{"compound": "anatase-type SnO2 (001) surface", "space_group": "I41/amd", "system": "15.6 Å thick layer", "method": "HSE06", "remark": "doubtful: the step to a band edge, which was taken from another method's bands, may not hold here", "calculated VBM–CBM gap [eV]": 1.22, "measured": "bulk SnO2 (rutile, P42/mnm): band gap = 3.8 eV (powder, UV-vis-NIR diffuse reflectance)"}
{"compound": "GaAuTe2 (11-20) surface", "space_group": "P3m1", "system": "8.8 Å thick layer", "method": "LDA", "electron affinity (EA) [eV]": 4.49}
{"compound": "ordered Hf0.8Zr0.2C (100) surface", "space_group": "C2/m", "system": "9.4 Å thick layer", "method": "PBEsol", "mean nearest-neighbour distance [Å]": 2.186, "separation of the film's two opposite outermost atomic planes [Å]": 8.124, "shortest nearest-neighbor distance [Å]": 2.121}
{"compound": "SnSi5Ge6", "space_group": "P31m", "system": "P_Ge (site 3 of 3), 1 out of 18", "method": "r²SCAN+SOC", "remark": "doubtful: it includes the strain energy of another functional's geometry", "substitutional energy [eV]": 0.38}
{"compound": "ordered Sc0.5Ga0.5N", "space_group": "P3m1", "system": "V_Ga (q = 0), cell size N_atoms = 36", "method": "PBEsol", "remark": "doubtful", "total spin moment per cell [Bohr magnetons]": 0.264, "maximum local spin moment [Bohr magnetons]": 0.262}
{"compound": "I-AuBr", "space_group": "I41/amd", "method": "PBE", "enthalpy of formation [eV atom⁻¹]": -0.19, "measured": "AuBr (phase not stated): formation enthalpy = -14 kJ/mol (298 K)"}
{"compound": "Zr2N", "space_group": "P42/mnm", "method": "LAK", "density of states within about 0.4 eV of the Fermi energy [states/eV per atom]": 0.423}
{"compound": "NbSiAs", "system": "slab cut parallel to the (100) plane, film thickness ~10 Å", "method": "WC", "E_vac − EF [eV]": 4.39}
{"compound": "CaBi2", "space_group": "Cmcm", "system": "(001) surface, 4.5 Å film", "method": "optB88-vdW", "density of states within about 0.2 eV of the Fermi energy [states/eV per atom]": 0.847}
{"compound": "MoN", "space_group": "P63/mmc", "system": "W_Mo (site 2 of 2), 1 out of 16", "method": "MACE-MPA-0 (machine-learned potential)", "substitutional energy [eV]": 0.31}
{"compound": "SnSi5C6", "space_group": "P3m1", "system": "P_C (site 6 of 6), x_P = 5.56%", "method": "HSE06", "calculated largest spacing between adjacent energy levels near the Fermi level [eV]": 1.307, "calculated highest occupied to lowest unoccupied eigenvalue gap [eV]": 0.000, "total spin moment per cell [Bohr magnetons]": 0.997, "maximum local spin moment [Bohr magnetons]": 0.034}
{"compound": "WC-type MoC (11-20) surface", "system": "7.2 Å thick layer", "method": "PBE", "E_vac − EF [eV]": 3.89, "measured": "MoC (phase not stated): work function = 3.8 eV"}